Calculated properties

With HSE12, we obtain for NbRuCo in P63/mmc a volume per atom of 13 Å^3/atom.
With MACE-MPA-0 (machine-learned potential), we obtain for orthorhombic Cr3 Ga1 N1 in Cmcm a G_Hill of 62.24 GPa, an E_Hill of 160.4 GPa, a ν_H of 0.289, a longitudinal sound velocity v_l (polycrystalline) of 5.379 km/s, a S-wave velocity of the polycrystalline material of 2.931 km/s and an elastic Debye temperature θ_D of 437.8 K.
Calculations on monoclinic Pt1 S1 Se7 Sn3 in Cm with evGW0@r2SCAN yield a computed E_gap of 1.2 eV.
With r2SCAN+rVV10, we obtain for monoclinic Ge1 S1 Se3 W1 in Pm a volume per atom of 22 Å^3/atom.
Calculations on tetragonal Ge1 Hf2 in I4/mcm (uniaxial [110] strain of -3%) with HSE yield a computed E_gap of 0.0 eV. Experiment gives unstrained Ge1 Hf2 (I4/mcm) a band gap of 0 eV (metallic, no gap).
Calculations on cubic Pu1 Sn1 in Fm-3m with HSE (remark: not the ground state; doubtful) yield a c11 of 108.4 GPa, a c12 of -0.99 GPa and a c44 of -22.09 GPa.
With r²SCAN, we obtain for L10 NiPt in P4/mmm (+4.5% shear strain between [001] and [100]) a mean nearest-neighbour distance of 2.580 Å, a minimum first-shell distance around Ni of 2.580 Å and a maximum first-shell Ni–neighbour separation r_max of 2.707 Å.
Calculations on rhombohedral Sb3 Sn1 in R-3m with SevenNet-0 (machine-learned potential) yield a c44 of 21.52 GPa, a ν_H of 0.263, a longitudinal sound velocity v_l (polycrystalline) of 2.974 km/s, a S-wave velocity of the polycrystalline material of 1.687 km/s and an elastic Debye temperature θ_D of 175.9 K.
Calculations on VMnIrCo in Pmmm with DFT-LDA yield a formation enthalpy of -0.3 eV/atom.
With rev-vdW-DF2, we obtain for 1T-TaS2 (uniaxial [11-20] strain of -1%) a DOS near E_F (about ±0.2 eV) of 0.479 states/eV per atom, a mean Fermi velocity ⟨v_F⟩ of 5.457 10⁵ m/s, an elastic strain energy of 1.022 meV atom⁻¹ and a σ_uniaxial (tensile > 0) of -1.686 GPa.
Calculations on tetragonal Fe1 Mo1 Ti6 in I4/mmm (uniaxial [001] strain of +2.25%) with PET-OMat-S (machine-learned potential) yield a volume per atom of 16 Å^3/atom.
Calculations on Ni5Mn3 in I4/mmm with MACE-MPA-0 (machine-learned potential) yield a wavenumber of the lowest-lying optical phonon at the Brillouin zone centre (negative if imaginary) of 81.49 cm⁻¹.